Computed values

## CaNiFeO(PO4)2 (Pnma)
r2SCAN+U shifted to the HSE06 gap results
zero-frequency electronic refractive index: 2.05
clamped-ion dielectric permittivity ε(∞): 4.20
real part of the complex refractive index at 589 nm: 1.90
long-wavelength refractive-index anisotropy: 0.209
birefringence at 589 nm: 0.508
threshold energy for direct absorption of 1 per micrometer: 1.81 eV

## Dy$_{2}$O$_{2}$(CN$_{2}$) (P-3m1)
r2SCAN shifted to the HSE06 gap results
zero-frequency electronic refractive index: 1.95
clamped-ion dielectric permittivity ε(∞): 3.81
real part of the complex refractive index at 589 nm: 1.99
long-wavelength refractive-index anisotropy: 0.324
birefringence at 589 nm: 0.353
V-number: 38

## C$_{16}$H$_{12}$Cd$_{3}$N$_{2}$O$_{16}$ (P-1)
r2SCAN+rVV10 shifted to the HSE06 gap results
zero-frequency electronic refractive index: 1.77
clamped-ion dielectric permittivity ε(∞): 3.12
real part of the complex refractive index at 589 nm: 1.81
long-wavelength refractive-index anisotropy: 0.285
birefringence at 589 nm: 0.318
V-number: 26

## GdCl$_{2}$F (C2/c)
r2SCAN shifted to the HSE06 gap results
zero-frequency electronic refractive index: 1.75
clamped-ion dielectric permittivity ε(∞): 3.06
real part of the complex refractive index at 589 nm: 1.77
long-wavelength refractive-index anisotropy: 0.057
birefringence at 589 nm: 0.060
V-number: 58

## RuAsTe (P2$_{1}$/c)
r2SCAN shifted to the HSE06 gap results
zero-frequency electronic refractive index: 4.01
clamped-ion dielectric permittivity ε(∞): 16.1
real part of the complex refractive index at 589 nm: 5.04
long-wavelength refractive-index anisotropy: 0.344
birefringence at 589 nm: 0.491
threshold energy for direct absorption of 1 per micrometer: 1.87 eV

## C$_{13}$H$_{8}$Cl$_{2}$O (C2/c)
r2SCAN+rVV10 shifted to the HSE06 gap results
zero-frequency electronic refractive index: 1.86
clamped-ion dielectric permittivity ε(∞): 3.47
real part of the complex refractive index at 589 nm: 1.93
long-wavelength refractive-index anisotropy: 0.459
birefringence at 589 nm: 0.538
V-number: 16

## PbPdF$_{5}$ (C2/c)
r2SCAN shifted to the HSE06 gap results
zero-frequency electronic refractive index: 2.03
clamped-ion dielectric permittivity ε(∞): 4.10
real part of the complex refractive index at 589 nm: 2.22
long-wavelength refractive-index anisotropy: 0.537
birefringence at 589 nm: 0.919
threshold energy for direct absorption of 1 per micrometer: 3.09 eV

## tetragonal NaNbO$_{3}$ (P4/mbm)
r2SCAN shifted to the HSE06 gap results
zero-frequency electronic refractive index: 2.22
clamped-ion dielectric permittivity ε(∞): 4.95
real part of the complex refractive index at 589 nm: 2.33
long-wavelength refractive-index anisotropy: 0.009
birefringence at 589 nm: 0.010
V-number: 15

## Rb$_{2}$BeMnS$_{4}$ (Fddd)
r2SCAN+rVV10 shifted to the HSE06 gap results
zero-frequency electronic refractive index: 2.26
clamped-ion dielectric permittivity ε(∞): 5.10
real part of the complex refractive index at 589 nm: 2.21
long-wavelength refractive-index anisotropy: 0.321
birefringence at 589 nm: 1.229
threshold energy for direct absorption of 1 per micrometer: 1.57 eV

## Ag$_{2}$ZrCl$_{6}$ (R-3)
r2SCAN+rVV10 shifted to the HSE06 gap results
zero-frequency electronic refractive index: 1.99
clamped-ion dielectric permittivity ε(∞): 3.98
real part of the complex refractive index at 589 nm: 2.06
long-wavelength refractive-index anisotropy: 0.013
birefringence at 589 nm: 0.014
V-number: 19

## YAg(SO$_{4}$)$_{2}$ (R-3)
r2SCAN shifted to the HSE06 gap results
zero-frequency electronic refractive index: 1.69
clamped-ion dielectric permittivity ε(∞): 2.86
real part of the complex refractive index at 589 nm: 1.71
long-wavelength refractive-index anisotropy: 0.013
birefringence at 589 nm: 0.014
V-number: 69

## CaAg$_{2}$NpCl$_{8}$ (P2/m)
r2SCAN+rVV10 shifted to the HSE06 gap results
zero-frequency electronic refractive index: 1.92
clamped-ion dielectric permittivity ε(∞): 3.70
real part of the complex refractive index at 589 nm: 2.12
long-wavelength refractive-index anisotropy: 0.094
birefringence at 589 nm: 0.373
threshold energy for direct absorption of 1 per micrometer: 2.17 eV

## CsYbCoO3 (Cmcm)
r2SCAN+U shifted to the HSE06 gap results
zero-frequency electronic refractive index: 1.80
clamped-ion dielectric permittivity ε(∞): 3.26
real part of the complex refractive index at 589 nm: 1.84
long-wavelength refractive-index anisotropy: 0.110
birefringence at 589 nm: 0.128
V-number: 31

## Li$_{2}$IrF$_{6}$ (P4$_{2}$/mnm)
r2SCAN shifted to the HSE06 gap results
zero-frequency electronic refractive index: 1.64
clamped-ion dielectric permittivity ε(∞): 2.69
real part of the complex refractive index at 589 nm: 1.78
long-wavelength refractive-index anisotropy: 0.057
birefringence at 589 nm: 0.204
threshold energy for direct absorption of 1 per micrometer: 2.12 eV

## KSrHgSb (F-43m)
r2SCAN+rVV10 shifted to the HSE06 gap results
zero-frequency electronic refractive index: 3.85
clamped-ion dielectric permittivity ε(∞): 14.9
real part of the complex refractive index at 589 nm: 4.85
threshold energy for direct absorption of 1 per micrometer: 1.45 eV
calculated energy difference ΔE (absorption onset minus band gap): 0.08 eV
threshold energy for direct absorption of 10 per micrometer: 1.53 eV

## K$_{4}$Au$_{2}$SbAs (Amm2)
r2SCAN+rVV10 shifted to the HSE06 gap results
zero-frequency electronic refractive index: 2.70
clamped-ion dielectric permittivity ε(∞): 7.32
real part of the complex refractive index at 589 nm: 3.46
long-wavelength refractive-index anisotropy: 0.585
birefringence at 589 nm: 1.209
threshold energy for direct absorption of 1 per micrometer: 1.94 eV

## BaBi$_{2}$Ta$_{2}$O$_{9}$ (Cmc2$_{1}$)
r2SCAN shifted to the HSE06 gap results
zero-frequency electronic refractive index: 2.19
clamped-ion dielectric permittivity ε(∞): 4.82
real part of the complex refractive index at 589 nm: 2.26
long-wavelength refractive-index anisotropy: 0.024
birefringence at 589 nm: 0.028
V-number: 27

## C$_{17}$H$_{12}$N$_{2}$O$_{4}$ (P-1)
r2SCAN+rVV10 shifted to the HSE06 gap results
zero-frequency electronic refractive index: 1.84
clamped-ion dielectric permittivity ε(∞): 3.37
real part of the complex refractive index at 589 nm: 1.91
long-wavelength refractive-index anisotropy: 0.482
birefringence at 589 nm: 0.579
V-number: 13

## LiYMo$_{3}$O$_{8}$ (P3m1)
r2SCAN+U shifted to the HSE06 gap results
zero-frequency electronic refractive index: 2.24
clamped-ion dielectric permittivity ε(∞): 5.01
real part of the complex refractive index at 589 nm: 2.41
long-wavelength refractive-index anisotropy: 0.229
birefringence at 589 nm: 0.251
threshold energy for direct absorption of 1 per micrometer: 2.06 eV

## Na2NbBr6 (R-3)
r2SCAN+rVV10 shifted to the HSE06 gap results
zero-frequency electronic refractive index: 2.10
clamped-ion dielectric permittivity ε(∞): 4.43
real part of the complex refractive index at 589 nm: 1.80
long-wavelength refractive-index anisotropy: 0.117
birefringence at 589 nm: 0.149
threshold energy for direct absorption of 1 per micrometer: 1.52 eV

## ordered FeSe$_{0.5}$S$_{1.5}$ (Pm)
r2SCAN shifted to the HSE06 gap results
zero-frequency electronic refractive index: 3.63
clamped-ion dielectric permittivity ε(∞): 13.2
real part of the complex refractive index at 589 nm: 4.26
long-wavelength refractive-index anisotropy: 0.366
birefringence at 589 nm: 0.565
threshold energy for direct absorption of 1 per micrometer: 2.39 eV

## SrTaO$_{2}$N (Ima2)
r2SCAN shifted to the HSE06 gap results
zero-frequency electronic refractive index: 2.50
clamped-ion dielectric permittivity ε(∞): 6.25
real part of the complex refractive index at 589 nm: 2.79
long-wavelength refractive-index anisotropy: 0.520
birefringence at 589 nm: 0.973
threshold energy for direct absorption of 1 per micrometer: 1.85 eV

## K3ZrSe3 (C2/m)
r2SCAN+rVV10 shifted to the HSE06 gap results
zero-frequency electronic refractive index: 2.15
clamped-ion dielectric permittivity ε(∞): 4.60
real part of the complex refractive index at 589 nm: 2.23
long-wavelength refractive-index anisotropy: 0.211
birefringence at 589 nm: 0.310
threshold energy for direct absorption of 1 per micrometer: 1.38 eV

## Al$_{5}$P$_{3}$Se$_{3}$ (Pmm2)
r2SCAN shifted to the HSE06 gap results
zero-frequency electronic refractive index: 2.52
clamped-ion dielectric permittivity ε(∞): 6.37
real part of the complex refractive index at 589 nm: 2.67
long-wavelength refractive-index anisotropy: 0.028
birefringence at 589 nm: 0.033
threshold energy for direct absorption of 1 per micrometer: 3.43 eV

## Pb$_{2}$ZrTiO$_{6}$ (Cm)
r2SCAN shifted to the HSE06 gap results
zero-frequency electronic refractive index: 2.35
clamped-ion dielectric permittivity ε(∞): 5.52
real part of the complex refractive index at 589 nm: 2.44
long-wavelength refractive-index anisotropy: 0.097
birefringence at 589 nm: 0.115
V-number: 21
lab value: PbZr0.5Ti0.5O3 (alloy, P4mm): refractive index 2.54 (film, ellipsometry at 633 nm); PbZr0.5Ti0.5O3 (perovskite, P4mm): electronic permittivity 5.64 (film, spectroscopic ellipsometry)

## YbGeBr$_{4}$ (P2/m)
r2SCAN+rVV10 shifted to the HSE06 gap results
zero-frequency electronic refractive index: 2.15
clamped-ion dielectric permittivity ε(∞): 4.61
real part of the complex refractive index at 589 nm: 2.55
long-wavelength refractive-index anisotropy: 0.193
birefringence at 589 nm: 0.651
threshold energy for direct absorption of 1 per micrometer: 2.03 eV

## SrLa$_{4}$Al$_{4}$TiO$_{15}$ (Pmma)
r2SCAN shifted to the HSE06 gap results
zero-frequency electronic refractive index: 2.06
clamped-ion dielectric permittivity ε(∞): 4.24
real part of the complex refractive index at 589 nm: 2.10
long-wavelength refractive-index anisotropy: 0.009
birefringence at 589 nm: 0.010
V-number: 35

## CuHg$_{2}$TeO$_{6}$ (C2/m)
r2SCAN shifted to the HSE06 gap results
zero-frequency electronic refractive index: 2.31
clamped-ion dielectric permittivity ε(∞): 5.34
real part of the complex refractive index at 589 nm: 2.50
long-wavelength refractive-index anisotropy: 0.250
birefringence at 589 nm: 0.349
threshold energy for direct absorption of 1 per micrometer: 2.46 eV

## RbDyCdBr$_{6}$ (P-31c)
r2SCAN+rVV10 shifted to the HSE06 gap results
zero-frequency electronic refractive index: 1.79
clamped-ion dielectric permittivity ε(∞): 3.19
real part of the complex refractive index at 589 nm: 1.83
long-wavelength refractive-index anisotropy: 0.018
birefringence at 589 nm: 0.023
V-number: 28

## Cu$_{2}$MgO$_{4}$ (Pbcm)
r2SCAN shifted to the HSE06 gap results
zero-frequency electronic refractive index: 2.82
clamped-ion dielectric permittivity ε(∞): 7.92
real part of the complex refractive index at 589 nm: 3.48
long-wavelength refractive-index anisotropy: 0.738
birefringence at 589 nm: 1.232
threshold energy for direct absorption of 1 per micrometer: 2.12 eV

## Tl$_{2}$HgPaI$_{6}$ (R3)
r2SCAN+rVV10 shifted to the HSE06 gap results
zero-frequency electronic refractive index: 1.99
clamped-ion dielectric permittivity ε(∞): 3.96
real part of the complex refractive index at 589 nm: 2.05
long-wavelength refractive-index anisotropy: 0.053
birefringence at 589 nm: 0.062
V-number: 22

## C$_{28}$H$_{36}$N$_{2}$ (P-1)
r2SCAN+rVV10 shifted to the HSE06 gap results
zero-frequency electronic refractive index: 1.68
clamped-ion dielectric permittivity ε(∞): 2.82
real part of the complex refractive index at 589 nm: 1.71
long-wavelength refractive-index anisotropy: 0.201
birefringence at 589 nm: 0.221
V-number: 33